Computed values

1. ScInAl2N4 (P1), P1-type order, 56% pairs of dissimilar atoms: GGA-PBE V/N 13 Å³ per atom
2. 2H-WTe2 (P63/mmc): LDA V/N 24 Å³ per atom
3. Mg2TiSiO6 (R3), -1.6% biaxial strain in the (10-10) plane: r²SCAN electron effective mass 2.51 mₑ
4. In3GaN4 (Pm), sheared by +1.5% between the [001] and [010] axes: GGA-PBEsol ⟨dNN⟩ 2.049 Å, shortest center-to-vertex distance in the N coordination polyhedron 1.946 Å, maximum distance from N to its first-shell neighbors 2.200 Å
5. MnFeAs (P-62m): GGA-PBE maximum atom-resolved spin moment 2.999 Bohr magnetons; vs experimental value: MnFeAs (P4/nmm): ordered moment 3.6 μB (for Mn, neutron diffraction)
6. ScMn2Pt5B2 (P4/mbm): GGA-PBE maximum atom-resolved spin moment 4.000 Bohr magnetons
7. CsTeSeO6 (Imma): SevenNet-l3i5 (machine-learned potential) GH 69.39 GPa, E_VRH 169.5 GPa
8. YSi2TaO8 (I-4m2): GGA-PBEsol electron effective mass 1.85 mₑ
9. SrTiO3 (P4mm), 1.5 GPa: TASK computed energy band gap 2.7 eV; vs experimental value: SrTiO3 (cubic perovskite, Pm-3m) at ambient pressure: band gap 3.2 eV
10. CeRuPO (P4/nmm): r2SCAN+rVV10 V/N 16 Å³ per atom
11. In2GaAs2Sb (Cm), (100)-plane biaxial strain: -0.8%: PET-OMat-S (machine-learned potential) E_strain 1.101 meV/atom, mean in-plane stress σ∥ (positive = tensile) -0.765 GPa
12. CdO (F-43m): GGA-PBEsol (remark: without LO-TO splitting) highest Γ-point phonon frequency 336 cm⁻¹; vs experimental value: CdO (rocksalt, Fm-3m): highest zone-centre phonon 262 cm⁻¹ (infrared measurements)
13. alpha-Cs3Sb2Cl9 (P321), (11-20)-plane biaxial strain: -2.25%: GGA-PBE V/N 35 Å³ per atom; vs experimental value: unstrained Cs3Sb2Cl9 (P321): volume 33.68 Å³/atom (diffraction)
14. ZrTiGe2 (Amm2): PW91 near-Fermi-level density of states (DOS, window half-width ≈ 0.2 eV) 0.408 states/eV per atom
15. Na4CuPdF8 (P-1), ε_biax = +2.4% in the (001) plane, all other strains zero: HSE computed energy band gap 3.5 eV
16. GeSnSeTe (P4/mmm): GGA-PBE E_form -0.2 eV atom⁻¹